First-principles data

Task: estimate the vdW-DF2 result for rhombohedral ordered Mg$_{0.5}$Cd$_{0.5}$O (space group R$\bar{3}$m, rhombohedral).
Answer: computed E$_{g}$^dir 1.605 eV

Task: estimate the HSE06 result for Sr2Au2HfSe5 (space group C2/m).
Answer: computed E$_{g}$^dir 0.909 eV

Task: estimate the HSE06+D3 result for LuScTe2BrCl (space group Pmm2) (+3% biaxial strain in the (001) plane).
Answer: computed E$_{g}$^dir 2.028 eV, strain energy per atom 16.33 meV/atom and mean in-plane stress (negative in compression) 2.528 GPa

Q: What does HSE06 give for KBiSe2 (space group R3m) (at 4.5 GPa)?
A: The computed E$_{g}$^dir is 2.073 eV.
In the lab, KBiSe2 (alloy, Fm-3m) at ambient pressure shows a band gap of 0.84 eV (diffuse reflectance).

Task: estimate the HSE06 result for Pb6SSeTe4 (space group P3m1).
Answer: computed E$_{g}$^dir 1.121 eV

Task: estimate the r2SCAN+D3(BJ)-ATM result for rhombohedral In$_{7}$PAs$_{6}$ (space group R3m, rhombohedral) (P = 2 GPa).
Answer: computed E$_{g}$^dir 0.407 eV

Task: estimate the rVV10 result for trigonal Hf$_{2}$SnS$_{3}$Se$_{3}$ (space group P3m1, trigonal) (-1.5% equibiaxial strain in (0001)) (remark: doubtful: the gap is so narrow that the bands may be crossed or inverted).
Answer: computed E$_{g}$^dir 0.924 eV

Q: What does LDA give for triclinic Sn$_{3}$Pb$_{5}$O$_{12}$ (space group P1, triclinic)?
A: The computed E$_{g}$^dir is 1.012 eV.

Task: estimate the HSE06 result for tetragonal Ga$_{2}$CS (space group P$\bar{4}$m2, tetragonal) (lattice fixed to that of Al$_{2}$CS).
Answer: computed E$_{g}$^dir 2.779 eV

Q: What does r²SCAN give for orthorhombic Na$_{2}$O (space group Pnma, orthorhombic)?
A: The computed E$_{g}$^dir is 2.753 eV.

Q: What does HSE06+D3(BJ) give for monoclinic Sn$_{3}$S$_{2}$Se$_{4}$ (space group Cm, monoclinic)?
A: The computed E$_{g}$^dir is 1.498 eV.

Task: estimate the DSH result for Mg2Cd3S4Se (space group R3m) (+0.75% biaxial strain in the (10-10) plane).
Answer: computed E$_{g}$^dir 2.659 eV